Simulation summary

AgIn2 [Fm-3m] by BEEF-vdW => atomic volume 26.7 Å³/atom; vs lab value: AgIn2 (I4/mcm): volume = 22.17 Å³/atom (diffraction)
Si4C3Ge [Pmm2], at 12 GPa by r2SCAN => atomic volume 11.6 Å³/atom
Mg3Zr2TiPd6 [Immm] by PBEsol => atomic volume 16.4 Å³/atom
CsZnTlF4 [I4mm], +1% uniaxial strain along [001] by r2SCAN+SOC => atomic volume 18.3 Å³/atom